DFT results

At the r²SCAN+rVV10 level, Rb3Sm2YTe6 [C2/m, no. 12] shows an average volume per atom of 37.6 Å3/atom. At the r2SCAN level, Ca2FeIr3Ga4 [P-4m2, no. 115] shows an average volume per atom of 17.9 Å3/atom. According to r²SCAN+U+rVV10, KCu4Cl7 [Pmn2_1, no. 31] has an average volume per atom of 22.5 Å3/atom. At the r2SCAN level, Y3Ag2Al9 [Immm, no. 71] shows an average volume per atom of 19.3 Å3/atom. At the r2SCAN level, TaNi2Ir [Cmcm, no. 63] shows an average volume per atom of 13.0 Å3/atom. According to r2SCAN, SrAuAl3 [I4mm, no. 107] has an average volume per atom of 21.4 Å3/atom. At the r2SCAN level, PdPtF5 [C2/c, no. 15] shows an average volume per atom of 15.9 Å3/atom. At the r2SCAN level, HfZrCo [Ima2, no. 46] shows an average volume per atom of 18.3 Å3/atom. According to r2SCAN, GdMg2MnH8 [P-3m1, no. 164] has an average volume per atom of 8.6 Å3/atom. According to r2SCAN, Ru3ZnSi2 [P4/mmm, no. 123] has an average volume per atom of 12.7 Å3/atom. At the r2SCAN level, CaSc2MgAu4 [R-3m, no. 166] shows an average volume per atom of 19.9 Å3/atom. According to r2SCAN, Zr2Rh3Si4 [Cmce, no. 64] has an average volume per atom of 15.0 Å3/atom. At the r²SCAN+U level, Rb2Cu(CO3)2 [C2/m, no. 12] shows an average volume per atom of 15.3 Å3/atom. At the r²SCAN+U+rVV10 level, Pb3VCl8 [C222, no. 21] shows an average volume per atom of 31.4 Å3/atom. At the r2SCAN level, Fe3Al2Ge [P63/mmc] shows an average volume per atom of 13.1 Å3/atom. According to r2SCAN, NaAgAlF6 [P4_2nm, no. 102] has an average volume per atom of 12.4 Å3/atom. According to r²SCAN+rVV10, SrBr3 [Pmmn, no. 59] has an average volume per atom of 32.0 Å3/atom. At the r2SCAN level, TiIn [Pmma, no. 51] shows an average volume per atom of 19.5 Å3/atom. According to r2SCAN, MgPdCuSn [F-43m, no. 216] has an average volume per atom of 16.3 Å3/atom. According to r2SCAN, Ba2CaMg16 [R3m, no. 160] has an average volume per atom of 27.5 Å3/atom. At the r²SCAN+rVV10 level, Ba2PH [P2_1/c, no. 14] shows an average volume per atom of 29.2 Å3/atom. According to r2SCAN, ZrTiN2 [I4_1/amd, no. 141] has an average volume per atom of 10.9 Å3/atom. At the r²SCAN+rVV10 level, Rb6IBr5 [C2/m, no. 12] shows an average volume per atom of 41.5 Å3/atom. At the r2SCAN level, AgN3O4 [Pbca, no. 61] shows an average volume per atom of 12.3 Å3/atom. Measurements on it find a volume of 12.30 Å³/atom (200 K, diffraction).